rock-salt AgCl (Fm-3m) by r2SCAN => calculated E$_g$ (direct) 3.567 eV; vs observed: smallest direct gap 5.15 eV
orthorhombic MgSiN2 (Pna21) by HSE06@PBE => calculated E$_g$ (direct) 5.950 eV; vs observed: MgSiN2 (Pna21): smallest direct gap 6.35 eV (film, optical transmittance)
MoTe4Br (P-1), sheet, 2 layers by LAK => calculated E$_g$ (direct) 1.250 eV
MgO (magnesium monoxide), (0001)-oriented film, approximately 11 Å thick by HSE06@PBE => calculated E$_g$ (direct) 4.930 eV
Sr2ZrTiO6 (I4/m) by PBEsol => calculated E$_g$ (direct) 2.737 eV
(010) β-NbNO surface, 7.5 Å thick by HSE06@PBE => calculated E$_g$ (direct) 1.915 eV; vs observed: NbNO (P21/c): band gap 2.1 eV (film)
corundum-type In2O3 (R-3c) by LDA => calculated E$_g$ (direct) 1.198 eV; vs observed: In2O3 (cubic, Ia-3): band gap 2.8 eV (direct)
(11$\bar{2}$0) ordered Mg$_{0.5}$Zn$_{0.5}$S surface (R3m), 7.8 Å thick by HSE06@PBE => calculated E$_g$ (direct) 3.993 eV
(11$\bar{2}$0) HgKAs surface (P6$_3$/mmc), 9.0 Å thick by PBE+D3 => calculated E$_g$ (direct) 0.764 eV; vs observed: bulk HgKAs (P63/mmc): band gap 0.14 eV (single crystal, thermal activation fit of resistivity)
TlBiSeTe (R3m), (11-20) surface, 6.6 Å film by PBEsol => calculated E$_g$ (direct) 0.421 eV
ordered PbS$_{0.5}$Se$_{0.25}$Te$_{0.25}$ (R3m) by r²SCAN0 => calculated E$_g$ (direct) 1.720 eV
Li4NCl (R-3m) by LDA => calculated E$_g$ (direct) 1.951 eV
GaIn$_2$Se$_2$S (Cm), 2D form, 1 monolayer by PBEsol+D3 => calculated E$_g$ (direct) 1.848 eV
(11$\bar{2}$0) Al$_2$CS surface (R3m), 6.9 Å thick by HSE06@PBE => calculated E$_g$ (direct) 2.041 eV
(11$\bar{2}$0) Al$_2$SrSi$_2$ surface (P$\bar{3}$m1), 4.2 Å thick by PBEsol => calculated E$_g$ (direct) 0.890 eV
ordered H$_2$Cd$_{0.5}$Zn$_{0.5}$O$_2$ (P2/m) by r²SCAN+D3(BJ) => calculated E$_g$ (direct) 2.608 eV
MoSeTe (P$\bar{3}$m1) by GLLB-SC => calculated E$_g$ (direct) 1.437 eV
(11$\bar{2}$0) ferroelectric lithium metaniobate surface (R3c), 10.4 Å thick by HSE06@PBE => calculated E$_g$ (direct) 5.048 eV; vs observed: bulk LiNbO3 (R3c): smallest direct gap 3.9 eV (single crystal, 298 K, direct transition)
fluorite-type SrCl2 (Fm-3m), (110) surface, 7.3 Å film by r2SCAN => calculated E$_g$ (direct) 5.102 eV; vs observed: bulk SrCl2 (Fm-3m): band gap 7.5 eV (Cl K and L2)
Ga2AlPAs2 (Cm), (010) surface, 7.9 Å film by HSE06@PBE => calculated E$_g$ (direct) 2.081 eV
ordered In$_{0.5}$Ga$_{0.5}$Se (R3m), 2D form, 4-layer by PBE0@PBE => calculated E$_g$ (direct) 1.718 eV
(100) GaNO$_4$ surface (I$\bar{4}$), 9.1 Å thick by r2SCAN => calculated E$_g$ (direct) 3.618 eV
(0001) alpha-quartz germanium(IV) oxide surface, 5.7 Å thick by PBE0@PBE => calculated E$_g$ (direct) 4.685 eV; vs observed: bulk GeO2 (hexagonal, quartz type, P3121): band gap 6.6 eV
Ge2TeSe (Pmc21), sheet, 1 layer by PBE0@PBE => calculated E$_g$ (direct) 1.846 eV
YbMg2Sb2 (P-3m1), (0001) surface, 7.4 Å film by HSE03 (remark: 4f levels left out) => calculated E$_g$ (direct) 2.123 eV
(100) Rb$_2$SiBrI$_5$ surface (I4mm), 3.9 Å thick by PBEsol => calculated E$_g$ (direct) 1.046 eV
Ga2AlAs3 (P3m1) by HSE06 => calculated E$_g$ (direct) 1.357 eV
(010) ordered In$_{0.4}$Ga$_{0.2}$Al$_{0.4}$P surface (Cm), 8.0 Å thick by HSE06@PBE => calculated E$_g$ (direct) 2.354 eV
ordered Si$_{0.5}$Ge$_{0.5}$ (Ama2) by PBE0@PBE => calculated E$_g$ (direct) 1.652 eV
(11$\bar{2}$0) ordered Mg$_{0.25}$Cd$_{0.5}$Zn$_{0.25}$S surface (P3m1), 10.0 Å thick by HSE06 => calculated E$_g$ (direct) 3.204 eV
(11$\bar{2}$0) GaInAsBi surface (R3m), 4.5 Å thick by WC => calculated E$_g$ (direct) 1.331 eV
GaIn$_5$Se$_6$ (Cm), 2D form, 2-layer by HSE06@PBE => calculated E$_g$ (direct) 1.725 eV